Computed values

With GGA-PBE, we obtain for Ni2Cu(11-20) surface (P-3m1) (3.8 Å thin film) (remark: doubtful) a DOS near EF (about ±0.2 eV) of 1.396 states/eV per atom.
Calculations on hafnium titanate(0 1 0) surface (P21/m) (5.8 Å thin film) with GGA-PBEsol yield a mean NN distance of 1.849 Å, a geometric slab thickness excluding atomic radii of 5.108 Å and a shortest interatomic distance d_min of 1.797 Å.
With GGA-PBE, we obtain for a (110) surface slab of indium arsenide (≈11-Å-thick layer) an IP of 4.6 eV.
Calculations on Sb incorporated on the Se sublattice (site 2 of 4) in MoSSe (Pm) (1-in-8 replacement) with PBE+D3(BJ) yield an a-axis lattice constant of 5.583 Å, a cell parameter along the b axis of 3.225 Å, a unit-cell parameter c of 12.37 Å, a ⟨dNN⟩ (dopant site, 3-fold coordination) of 2.726 Å and a lattice volume change on a per-atom basis of 0.327 %.
Calculations on scandium oxide(1 0 0) surface (C2/m) (5.6 Å thin film) with r²SCAN yield an IP of 6.6 eV.
Calculations on a neutral Ru vacancy defect (site 1 of 2) in TiRu2NbO8 (Cmm2) (simulation box of 24 atoms) with GGA-PBEsol yield a mean outward displacement of first-shell atoms from the defect site of 0.138 Å and a greatest distance moved by any host atom of 0.285 Å.
Calculations on ZrSiC2(10-10) surface (P63mc) (5.7 Å thin film) with GGA-PBEsol yield an electron affinity χ of 3.0 eV.
With GGA-PBEsol, we obtain for rock-salt TiN (Fm-3m) a ΔEf of -1.9 eV atom⁻¹. Experiment gives TiN (Fm-3m) a formation enthalpy of -337.9 kJ/mol (B1, 298.15 K).
With PET-OMat-S (machine-learned potential), we obtain for GaVGe2(11-20) surface (P3m1) (6.2 Å thin film) (remark: doubtful: the cell's symmetry or starting geometry may have kept it from a lower structure) a surface energy γ of 0.7 J/m².
Calculations on AuCuSb2 (P-3m1) with PET-OMat-S (machine-learned potential) yield a bulk elastic modulus of 77 GPa.
With GGA-PBE, we obtain for Ga2PAs (R3m) a computed width of the largest electronic gap close to EF of 1.151 eV and a computed E_gap (HOMO-LUMO) of 1.151 eV. Experimentally, Ga2PAs (alloy, F-43m) has a band gap of 2.0 eV (300 K).
With MACE-MPA-0 (machine-learned potential), we obtain for MgCdZnO3 (Imm2) a bulk elastic modulus of 105 GPa.
Calculations on the (100) surface of HfO2 (Pca21) (10.4 Å film) with HSE06@PBE (remark: doubtful: a label or description may not fit the structure that was computed) yield an IP of 8.4 eV.
With LDA, we obtain for In incorporated on the Si sublattice in silicon carbide (I-4m2) ((001)-oriented, in-plane biaxial strain of +0.5%, 1 of 16 sites doped) (remark: doubtful: it includes the strain energy of another functional's geometry) an energy of substitution of 4.2 eV.
With GGA-PBE, we obtain for a neutral Br vacancy defect in PbSbO2Br (I4mm) (25-atom supercell, referenced to the pure elements) a defect formation enthalpy ΔHf of 2.4 eV.
Calculations on Cd3SSe2(1 0 0) surface (I-4m2) (4.3 Å thin film) with r²SCAN yield an electron affinity χ of 3.7 eV.
Calculations on the (110) surface of B11 ZrAg (P4/nmm) (4.9 Å film) with rev-vdW-DF2 yield a DOS near EF (about ±0.2 eV) of 1.159 states/eV per atom.
Calculations on AlCu (R-3m) with MACE-MPA-0 (machine-learned potential) yield a volume per atom of 14 A^3/atom. As measured, AlCu (C2/m) has a volume of 14.03 Å³/atom (diffraction).
Calculations on AgPd2AuSn2(10-10) surface (P-3m1) (12.1 Å thin film) with LDA (remark: doubtful: the cells may differ in a second way, such as a distortion that only some of them made, so their differences needn't come from the stated change) yield a DOS near EF (about ±0.2 eV) of 0.393 states/eV per atom.
Calculations on Sn incorporated on the In sublattice in In2Al2S5O (C2) (doped with 12.5% tin) with GGA-PBEsol (remark: doubtful: the moment doesn't fit the electron count, so bands are partly filled on this k-mesh) yield a total magnetic moment per cell of 0.889 μB and a maximum local spin moment of 0.134 μB.
With GGA-PBE, we obtain for C substituting for N in wurtzite InN (P63mc) (12.5% C) (remark: doubtful) a total magnetic moment per cell of 0.274 μB and a maximum local spin moment of 0.065 μB.
With r²SCAN, we obtain for Sn incorporated on the P sublattice (site 1 of 2) in zinc phosphide (Ia-3) (1-in-16 replacement) an energy of substitution of 1.9 eV.
Calculations on Ru3Ti2Al (P-3m1) with PET-OMat-S (machine-learned potential) yield an enthalpy of mixing ΔH_mix from the Pm-3m end members RuAl and RuTi of -62.31 meV/atom.
Calculations on W4Se7Te (P3m1) with HSE06@PBE yield a computed width of the largest electronic gap close to EF of 1.113 eV and a computed E_gap (HOMO-LUMO) of 1.113 eV.